formula; space group; system; experimental value; theory; theoretical bandgap energy [eV]
Na3YCl6; R-3; -; -; PBEsol; 5.30
HfZrO4; Pmmn; (100) surface, 3.6 Å film; -; HSE06@PBE; 5.53
chalcopyrite copper aluminium disulphide; -; (110) facet, 7.6 Å thick layer; bulk CuAlS2 (chalcopyrite, I-42d): band gap = 3.5 eV (298 K); PBE; 1.79
Cu3Zn; Pmmm; -; -; PBE; 0.00
ZrTiSi2O8; Pm; -; -; HSE06; 6.00
AlIn4P3Sb2; R3m, no. 160; (11-20) facet, 6.4 Å thick layer; -; PBEsol; 0.38
MgSiO3; C2/m; -; MgSiO3 (enstatite, Pbca): band gap = 8.8 eV (300 K, normal-incidence specular reflectance); rSCAN; 5.12
zinc-blende ZnS; F-43m; -; band gap = 3.7 eV (zinc blende); LDA; 2.06
1T-PtSe2; P-3m1; sheet, 1 layer; PtSe2 (layered 1T, P-3m1): band gap = 1.8 eV (monolayer, scanning tunneling spectroscopy); LDA; 1.29
Ga4PAsSb2; Cm; -; -; HSE06@PBE; 0.90
Ta2O5 (ditantalum pentoxide); Pmmn, no. 59; (010) facet, 13.1 Å thick layer; bulk Ta2O5 (phase not stated): band gap = 4.0 eV (approximate); HSE06@PBE; 2.89
fluorite-type scandium(II) hydride; Fm-3m, no. 225; -; -; LDA; 0.00
WMoN2 (tungsten molybdenum nitride); P63/mmc, no. 194; (11-20) facet, 7.0 Å thick layer; -; PBE; 0.00
SnS2 (stannic sulfide); Fd-3m, no. 227; (001) facet, 10.4 Å thick layer; SnS2 (P-3m1): band gap = 2.2 eV (n-type); HSE06@PBE; 1.79
Nb3Co3Ge2Si; P-62m; -; -; revPBE; 0.00
Ti3HfS4O4; Cmmm, no. 65; -; -; PBE; 0.00
In6Te3Se2S; Cm; sheet, 2 layers; -; PBE+D3(BJ); 0.70
TiMo3N4 (titanium molybdenum nitride); P63/mmc, no. 194; -; -; RPBE; 0.00
GaIn2Se2S; Cm, no. 8; -; -; HSE06@PBE; 1.06
YScAlN3; P3m1; (11-20) surface, 4.8 Å film; -; PBE; 0.68
Hf2ZrS4Se2; C2/m; sheet, 2 layers; -; LDA (VWN); 0.71
Mg2SSe; P3m1; (11-20) surface, 4.1 Å film; -; HSE06@PBE; 4.19
Hf2PS2Cl; Pm, no. 6; isolated sheet, layer count 1; -; HSE06@PBE; 0.98
WMo3O12 (tungsten molybdenum oxide); Cm, no. 8; isolated sheet, 2L; -; LDA; 0.79
In5GaSe6 (indium gallium selenide); Cm, no. 8; isolated sheet, layer count 1; -; HSE06@PBE; 2.24
quartz-type germanium(IV) oxide; -; (10-11) facet, 10.5 Å thick layer; bulk GeO2 (hexagonal, quartz type, P3121): band gap = 6.6 eV; PBE; 0.97
CsRbSnCl6 (cesium rubidium tin chloride); F-43m, no. 216; -; -; HSE06; 3.95
CdHg3Zn4Se8 (cadmium mercury zinc selenide); R3m, no. 160; -; -; HSE06; 0.85
Na2HCl; -; film with its surfaces parallel to the (11-20) planes, film thickness ~7 Å, {110}-oriented with respect to the parent cubic axes, F in place of the outermost Cl; -; PBEsol; 2.92
CoNi2Si6 (cobalt nickel silicide); Immm, no. 71; (001) facet, 17.0 Å thick layer; -; PBE; 0.00
CaH2 (calcium dihydride); P42/mnm, no. 136; -; -; HSE06@PBE; 4.00
Al2CO (aluminium monoxycarbide); P-6m2, no. 187; (11-20) facet, 6.9 Å thick layer; -; PBEsol; 2.29